DFT results

We ran PET-OMat-S (machine-learned potential) on GaHfV (P4/nmm, #129) and found that its volume per atom is 17.0 Å³/atom. We ran PET-OMat-S (machine-learned potential) on chalcopyrite AgAlSe2 (-1% uniaxial deformation along [001]) and found that its volume per atom is 25.2 Å³/atom. In the lab, unstrained AgAlSe2 (I-42d) shows a volume of 23.83 Å³/atom (diffraction). We ran LDA on Pb2SeTe (P-6m2) and found that its volume per atom is 37.2 Å³/atom. We ran r2SCAN on TiAuZn2 (P4/mmm) and found that its volume per atom is 15.5 Å³/atom. When LiSScSe (P3m1, #156) is calculated with PBEsol, the volume per atom is 20.5 Å³/atom. When Zn6Se5Te (P3m1) is calculated with PBEsol, the volume per atom is 23.3 Å³/atom. When GeSi2Sn (Cm, #8) is calculated with GFN1-xTB (tight binding), the volume per atom is 24.3 Å³/atom. We ran SevenNet-0 (machine-learned potential) on Ba2H2S (P-3m1, #164) (at p = 1.5 GPa) and found that its volume per atom is 25.1 Å³/atom.